Within DFT (PBE), cubic Cr<sub>4</sub>GeS<sub>8</sub> (F-43m) (remark: doubtful: the gap is so narrow that the bands may be crossed or inverted) is found to have a theoretical bandgap energy of 0.04 eV. 2H-GaP was studied in GW (G0W0@LDA), where its theoretical bandgap energy equals 1.97 eV. Measurements on GaP (P63mc) find a band gap of 2.19 eV (nanostructure, film, 10 K, photoluminescence excitation). Within MS2, cubic NaGe (Fd-3m) is found to have a theoretical bandgap energy of 0.00 eV. trigonal GeSi<sub>5</sub>C<sub>5</sub>Sn (P3m1) was studied in DFT (PBE), where its theoretical bandgap energy equals 0.00 eV. Within DFT (PBEsol), tetragonal Ba<sub>3</sub>Si<sub>4</sub> (P4<sub>2</sub>/mnm) is found to have a theoretical bandgap energy of 0.00 eV. Within GW (G0W0@PBEsol), cubic perovskite KNbO<sub>3</sub> ((001)-plane biaxial strain: +1.5%) is found to have a theoretical bandgap energy of 2.48 eV. Within DFT (PBEsol), TiS2 (P42/nmc) (at 4 GPa) is found to have a theoretical bandgap energy of 0.00 eV. Measurements on TiS2 (C6 (CdI2 type), P-3m1) at ambient pressure find an optical gap of 0.7 eV (298 K, near-stoichiometric, slightly Ti-rich). AlNbO4 (P-4m2) was studied in r2SCAN0, where its theoretical bandgap energy equals 4.76 eV. Within rev-vdW-DF2, patronite VS4 (C2/c) is found to have a theoretical bandgap energy of 0.81 eV. Experimentally, it has a band gap of 1.0 eV (approximate). Within DFT (PBEsol), tetragonal Mn<sub>2</sub>Fe<sub>2</sub>CoNi<sub>3</sub> (P4mm) (at 10 gigapascals) is found to have a theoretical bandgap energy of 0.00 eV. CoNiB (Ima2) was studied in PW91, where its theoretical bandgap energy equals 0.00 eV. monoclinic ordered Ge<sub>0.25</sub>Si<sub>0.75</sub>O<sub>2</sub> (C2) (-0.8% uniaxial strain parallel to [100]) was studied in HSE06@PBE, where its theoretical bandgap energy equals 6.56 eV. Within PBEsol+D3, monoclinic Ga<sub>3</sub>AlN<sub>2</sub>P<sub>2</sub> (Cm) (-2.4% uniaxial strain parallel to [010]) is found to have a theoretical bandgap energy of 0.00 eV. Within MS2, orthorhombic SrLa (Cmmm) is found to have a theoretical bandgap energy of 0.00 eV. zinc-blende GaN (F-43m) was studied in PBE0, where its theoretical bandgap energy equals 3.63 eV. Measurements on it find a band gap of 3.27 eV (zincblende, direct). hexagonal perovskite RbNiCl<sub>3</sub> ((0001)-plane biaxial strain: -2%) was studied in DFT (PBEsol), where its theoretical bandgap energy equals 0.76 eV. GaInBN3 (P3m1) was studied in PBE0, where its theoretical bandgap energy equals 2.53 eV. Within DFT (r2SCAN), monoclinic Ta<sub>2</sub>NbBiO<sub>10</sub> (Pm) (remark: doubtful: the gap is so narrow that the bands may be crossed or inverted) is found to have a theoretical bandgap energy of 0.13 eV. Within r2SCAN+rVV10, Pb2BiTaO6 (Pmm2) (at 3 GPa) is found to have a theoretical bandgap energy of 1.35 eV. rhombohedral Ti<sub>3</sub>Nb<sub>2</sub>N<sub>5</sub> (R-3m) (lattice fixed to that of Hf<sub>3</sub>Nb<sub>2</sub>N<sub>5</sub>) was studied in r2SCAN+rVV10, where its theoretical bandgap energy equals 0.00 eV. Mg2Cd2S3Se (Cmmm) was studied in DFT (PBEsol), where its theoretical bandgap energy equals 0.00 eV. Within DFT-LDA, Pt3Al4 (C2/m) is found to have a theoretical bandgap energy of 0.00 eV. monoclinic NbSnS<sub>4</sub> (C2/m) ((100)-plane biaxial strain: +0.8%) was studied in PBE+D3(BJ), where its theoretical bandgap energy equals 0.00 eV. Nb4VSe8 (P63/mmc) (at 2 GPa) was studied in hybrid DFT (HSE06), where its theoretical bandgap energy equals 0.00 eV. Li2PdIn (F-43m) was studied in DFT (r2SCAN), where its theoretical bandgap energy equals 0.00 eV. Within HSE06@PBE, tetragonal RbCs<sub>3</sub>BrICl<sub>2</sub> (P4/mmm) is found to have a theoretical bandgap energy of 5.17 eV. β-NaS (-0.5% uniaxial strain parallel to [0001]) was studied in GW (G0W0@PBE), where its theoretical bandgap energy equals 2.89 eV. hexagonal Pd<sub>2</sub>CuSn (P-6m2) (lattice fixed to that of Au<sub>2</sub>CuSn) was studied in DFT (PBE), where its theoretical bandgap energy equals 0.00 eV. Within vdW-DF-cx, monoclinic ordered In<sub>0.8</sub>Al<sub>0.2</sub>As (Cm) (+1.5% uniaxial strain parallel to [010]) (remark: doubtful: the gap is so narrow that the bands may be crossed or inverted) is found to have a theoretical bandgap energy of 0.11 eV. hexagonal InBN<sub>2</sub> (P-62m) was studied in rev-vdW-DF2, where its theoretical bandgap energy equals 1.06 eV. Within r2SCAN+rVV10, orthorhombic Sr<sub>2</sub>ZrPbO<sub>6</sub> (Pmm2) is found to have a theoretical bandgap energy of 1.27 eV. tetragonal Hf2SrBaO6 (P4/mmm) (+3% biaxial strain in the (110) plane) was studied in HSE06@PBE, where its theoretical bandgap energy equals 5.06 eV.